With DFT-LDA, we obtain for ScTiO (space group P4/nmm) an average DOS within approximately ±0.2 eV of the Fermi level of 0.778 states/eV per atom. With PET-MAD-S 1.6 (machine-learned potential), we obtain for Al2BPAs2 (space group P3m1, no. 156) a lowest q = 0 optical phonon frequency ν_opt (minus sign if imaginary) of 72.46 cm-1, an average lattice thermal conductivity at 300 K of 18.44 W/(m·K), a lattice thermal conductivity perpendicular to the c axis at 300 K of 16.80 W/(m·K), a c-axis κ_lat at 300 K of 21.73 W/(m·K) and an isotropic average of the lattice thermal conductivity tensor at 300 K in the absence of isotopic disorder of 18.46 W/(m·K). With r²SCAN, we obtain for Cd2Hg2SeS2Te (space group Pm, no. 6) (-1% uniaxial deformation along [010]) a lattice constant a of 7.095 Å, a b of 4.300 Å, a lattice parameter c of 7.529 Å, a ρ_calc of 6.482 g/cc, a mean NN distance of 2.608 Å and a shortest center-to-vertex distance in the Te coordination polyhedron of 2.787 Å. With GGA-PBEsol, we obtain for PdSe2 (space group P21/c) (at 1 GPa) (remark: doubtful: the cell's symmetry or starting geometry may have kept it from a lower structure) a V/N of 20.2 Å^3/atom. Experiment gives PdSe2 (Pbca) at ambient pressure a volume of 21.20 Å³/atom (diffraction). With MS-PBEl, we obtain for RbHgBiBr3Cl3 (space group P1, no. 1) a me* of 1.58 mₑ. With r²SCAN, we obtain for LaY3Pd4O10 (space group Pm, no. 6) (under biaxial strain of -1.2% in the (001) plane) a static dielectric constant ε0 of 16.8. Calculations on strontium scandate (SrSc2O4) (space group Ama2, no. 40) (under biaxial strain of +0.5% in the (010) plane) with GGA-PBEsol yield a V/N of 16.8 Å^3/atom. With GGA-PBEsol, we obtain for YLuTa2O8 (space group C2, no. 5) a hole effective mass mh* harmonically averaged over directions of 1.817 mₑ, a VRH shear modulus G of 77.43 GPa, a VRH Young's modulus of 201.3 GPa, a highest Γ-point phonon frequency of the simulation cell of 806.6 cm-1, an alloy formation enthalpy from the C2/c parent compounds YTaO4 and LuTaO4 of 0.921 meV atom⁻¹ and a ν_VRH of 0.300. With HSE, we obtain for Cd4SnSe5 (space group I4/mmm, no. 139) an average DOS within approximately ±0.2 eV of the Fermi level of 0.096 states/eV per atom. With GGA-PBEsol, we obtain for IrRhAgGa (space group F-43m, no. 216) (remark: without LO-TO splitting) a highest phonon wavenumber at q = 0 (without LO–TO splitting) of 223 cm-1. Calculations on K2RbIrH6 (space group Fm-3m, no. 225) with r²SCAN yield a me* of 0.48 mₑ. Calculations on Ni5AgSn2 (space group Amm2, no. 38) with AM05 (remark: doubtful: it includes the strain energy of another functional's geometry) yield a formation energy per atom of -0.13 eV/atom. Calculations on LaScO3 (space group P21/m) with GGA-PBEsol yield a me* of 0.74 mₑ. Calculations on NbMo3 (space group P4/mmm, no. 123) with r²SCAN yield a stiffness matrix element C33 of 444.7 GPa, a stiffness matrix element C44 of 87.65 GPa, a ν_VRH of 0.310, a longitudinal sound velocity vl (polycrystalline) of 6.342 km s⁻¹, an aggregate shear-wave velocity VS of 3.328 km s⁻¹ and a ΘD (elastic) of 437.9 K. Calculations on Ag2PbBr4 (space group C2/m) (-0.75% biaxial strain in the (010) plane) with TASK yield a calculated smallest valence-to-conduction band gap at the same k-point of 3.928 eV. With r²SCAN+rVV10, we obtain for HfTiO (space group P3m1, no. 156) a V/N of 13.6 Å^3/atom. With SevenNet-0 (machine-learned potential), we obtain for wolframite-type scandium tantalate (space group P2/c, no. 13) (under biaxial strain of +1.5% in the (010) plane, other dimensions fixed) an E_strained − E_unstrained of 6.700 meV atom⁻¹ and a mean in-plane stress σ∥ (positive = tensile) of 5.804 GPa. With MACE-MPA-0 (machine-learned potential), we obtain for Cd3Zn3Se2Te4 (space group Cm, no. 8) a VRH shear modulus G of 16.46 GPa, a VRH Young's modulus of 43.58 GPa, a ν_VRH of 0.323, a longitudinal sound velocity vl (polycrystalline) of 3.430 km s⁻¹, an aggregate shear-wave velocity VS of 1.753 km s⁻¹ and a ΘD (elastic) of 186.0 K. Calculations on Sn2SeS (space group Pmc2_1, no. 26) with r²SCAN+rVV10 yield a calculated Eg of 0.74 eV. With r²SCAN, we obtain for CoCu (space group Pm-3m, no. 221) a ρ_calc of 9.125 g/cc, a mean NN distance of 2.437 Å, a lattice constant a of 2.814 Å and a mean distance between the copper site and the 8 closest atoms of 2.437 Å. Calculations on ScNiC2 (space group Amm2, no. 38) with GGA-PBEsol yield a formation energy per atom of -0.38 eV/atom. Calculations on MoCu2 (space group I4/mmm, no. 139) with HSEsol (remark: without LO-TO splitting) yield a highest phonon wavenumber at q = 0 (without LO–TO splitting) of 234 cm-1. Calculations on NbAu3 (space group P6_3/mmc, no. 194) with GGA-PBEsol yield a V/N of 17.2 Å^3/atom. Calculations on La2InTe (space group P4/mmm, no. 123) with HSE yield a V/N of 34.6 Å^3/atom. With DFT-LDA, we obtain for PbGe6Si (space group P3m1, no. 156) a formation energy per atom of 0.15 eV/atom. With PET-OMAD-S (machine-learned potential), we obtain for Rb3KH4 (space group Pm-3m) a VRH shear modulus G of 8.66 GPa, a VRH Young's modulus of 20.35 GPa, a stiffness matrix element C11 of 25.23 GPa, a stiffness matrix element C12 of 3.04 GPa, a stiffness matrix element C44 of 7.33 GPa and a ν_VRH of 0.175. Calculations on NbIr (space group P4/mmm) with DFT-LDA yield an average DOS within approximately ±0.2 eV of the Fermi level of 0.789 states/eV per atom and an average vF of 6.377 10⁵ m/s. Calculations on AgMgSn (space group I4mm, no. 107) (same cell size and shape as AgInSn) with r²SCAN yield a ρ × λ parallel to the c axis of 11.81 10⁻¹⁶ Ω m². With DFT-LDA, we obtain for Nb3W2Al (space group P4/mmm, no. 123) (same cell size and shape as V3W2Al) an average DOS within approximately ±0.2 eV of the Fermi level of 0.582 states/eV per atom. With SG4, we obtain for Zn5S2Se2Te (space group R3m, no. 160) a formation energy per atom of -0.58 eV/atom. Calculations on cubic stannic oxide (space group Pa-3, no. 205) with HSE yield a calculated smallest valence-to-conduction band gap at the same k-point of 2.785 eV. In experiments on SnO2 (P42/mnm), the band gap is 3.6 eV (300 K, optical). Calculations on 8H-silicon carbide (+1.5% uniaxial deformation along [1-100]) with r²SCAN yield an E_strained − E_unstrained of 3.533 meV atom⁻¹ and a stress along the uniaxial loading direction (positive for tension) of 7.275 GPa.